First-principles data

* ordered W0.5Mo0.5Se2 (P-6m2, No. 187), (0001) biaxial strain, ε = +4.5%: GFN1-xTB (tight binding) lowest zone-center optical phonon frequency (negative if imaginary) 14.60 cm^-1
* orthorhombic platinum silicide (Pnma, No. 62): DFT (PBEsol) lattice parameter a 5.585 Å, cell parameter along the b axis 3.608 Å, unit-cell edge length c 5.913 Å, theoretical density 12.44 g/cm³, ⟨d_NN⟩ 2.422 Å, shortest interatomic distance involving Pt 2.422 Å [experimental value: a = 5.595, b = 3.603, c = 5.932 Å (diffraction, on the paper's own axes), density 12.4 g/cm³ (300 K)]
* B4AlP4As (Imm2, No. 44): DFT (PBEsol) average volume per atom 13.4 A^3/atom
* SnGeSeTe (Pmn2_1, No. 31): HSE06@PBE calculated lowest direct bandgap 0.908 eV
* D022 tantalum trialuminide: EAM (force field) average volume per atom 16.8 A^3/atom [experimental value: volume 15.75 Å³/atom (293 K, diffraction)]
* SrLuFe4O7 (Cc, No. 9): PBE+U formation energy per atom -2.27 eV/atom
* MgCdZn2Te4 (Cm, No. 8), (001) biaxial strain, ε = +1.5%: DFT (PBEsol) energy relative to the unstrained structure 2.437 meV atom⁻¹, average of the two in-plane principal stresses (tension taken as positive) 0.895 GPa
* WReS2Se2 (P-6m2, No. 187): LDA (VWN) average DOS within approximately ±0.2 eV of the Fermi level 0.427 states/eV per atom
* MgZnSSe (P3m1): DFT (PBE) average volume per atom 23.4 A^3/atom
* CoNi3CuAl5 (P4mm, No. 99): r2SCAN meta-GGA formation energy per atom -0.59 eV/atom
* B11 ZrAg: LDA (VWN) average DOS within approximately ±0.2 eV of the Fermi level 0.581 states/eV per atom, Fermi velocity averaged over the Fermi surface 4.669 10⁵ m/s
* ordered Hg0.5Zn0.5Se (P3m1, No. 156): DFT-LDA average volume per atom 24.8 A^3/atom